Computed values

We ran DFT (r2SCAN) on Au2Hf in #139 and found that its cohesive energy is 5.01 eV per atom. We ran DFT (PBE) on wakefieldite-(Nd) (VNdO4) (remark: 4f levels left out) and found that its calculated band gap is 2.94 eV. Experiment gives VNdO4 (I41/amd) an optical gap of 3.72 eV (zircon, single crystal, 298 K, UV-vis absorption). When AlB2-type CrB2 in P6/mmm is calculated with MS2 (remark: in its own antiferromagnetic order), the magnetic moment is 0.00 μB per atom. We ran r2SCAN+U on perovskite NiKF3 and found that its volume is 12.9 Å³ per atom. We ran r2SCANh on Y2C electride in #166 and found that its lattice constant a is 3.619 Å and its lattice constant c is 18.404 Å. Measurements on Y2C (R-3m) find a = 3.617, c = 17.96 Å (anti-CdCl2 type). When RbClO3 in #160 is calculated with PET-OMAD, harmonic, on a structure that the potential relaxed and DFT didn't (remark: without LO-TO splitting), the highest zone-center phonon is 922 cm⁻¹. When fluorite-type PbF2 is calculated with DFT (PBEsol), the calculated least direct gap is 4.46 eV. Experimentally, PbF2 (Fm-3m) has a band gap of 5.0 eV (CaF2 type, approximate). When B2 AgMg is calculated with HSEsol, the bulk modulus is 70 GPa. In the lab, it shows a bulk modulus of 65.5 GPa (beta', single crystal, 300 K, from single-crystal elastic constants). When Al2ZnO4 spinel in #227 is calculated with PBE0, the static dielectric constant is 8.6. Experiment gives Al2ZnO4 (Fd-3m) a static permittivity of 8.5 (ceramic, at 12.3 GHz). When AlTi4N3 in P63/mmc is calculated with DFT (r2SCAN), the lattice constant a is 2.978 Å and the lattice constant c is 23.415 Å. Experiment gives AlTi4N3 (P63/mmc) a = 2.99, c = 23.37 Å. When orthorhombic CrAg2O4 is calculated with r2SCAN+D4, the volume is 13.5 Å³ per atom. When it is measured, the volume is 13.99 Å³/atom (diffraction). We ran evGW0 on ZnCaOS in #186 (at the r²SCAN equilibrium geometry) and found that its calculated band gap is 4.80 eV. Measurements on it find a band gap of 3.7 eV (hexagonal). When CuSiO3·H2O in R-3 is calculated with BEEF-vdW, the bulk modulus is 85 GPa. When YVO4 in I41/amd is calculated with HSEsol, the calculated band gap is 4.58 eV. Experimentally, it has a band gap of 3.8 eV (zircon, single crystal, optical absorption and reflectance). We ran r2SCAN0 on Mo2BC in #63 and found that its Debye temperature is 764 K. Experiment gives it a Debye temperature of 529 K (orthorhombic, polycrystal, calorimetric, computed per mole of Mo atoms, not per all atoms). We ran G0W0 and the Wannier-Mott model, for the lowest exciton, which may be dark or indirect on rhombohedral SbI3 in #148 (geometry optimized at the r²SCAN+rVV10 level) (remark: with the binding by the Wannier–Mott model) and found that its calculated optical gap is 2.83 eV. As measured, it has a band gap of 2.3 eV. We ran BLYP on B1 SrTe and found that its elastic constant C33 is 64.6 GPa, its elastic constant C44 is 15.6 GPa and its elastic constant C66 is 15.6 GPa. We ran DFT (r2SCAN) on rocksalt BaS and found that its static dielectric constant is 13.1. In the lab, it shows a static permittivity of 11.3. We ran DD-r2SCANH with spin-orbit coupling on Ti5Sr2Ba3O15 in #12 (at the r²SCAN equilibrium geometry) and found that its calculated band gap is 3.59 eV. As measured, Ba0.6Sr0.4TiO3 (alloy, Pm-3m) has an optical gap of 3.1 eV (ceramic, UV-vis absorption). We ran r2SCANh on CsCl-type CsBr in Pm-3m and found that its calculated least direct gap is 5.82 eV. Experiment gives it a band gap of 7.3 eV. We ran r2SCAN+D3 on η-TiNi3 in P63/mmc and found that its volume is 11.2 Å³ per atom. When TiNi3 (P63/mmc) is measured, the volume is 11.67 Å³/atom (diffraction). We ran rVV10 on CrP4 in #15 and found that its volume is 15.6 Å³ per atom. When A15 AuZr3 in #223 is calculated with optB86b-vdW, the lattice constant a is 5.478 Å. Experimentally, it has a = 5.486 Å (diffraction). We ran r2SCAN0 on CdSmCsSe3 in #63 (remark: 4f levels left out) and found that its calculated band gap is 4.00 eV. In experiments on CdSmCsSe3 (Cmcm), the band gap is 2.45 eV (single crystal, (001) face).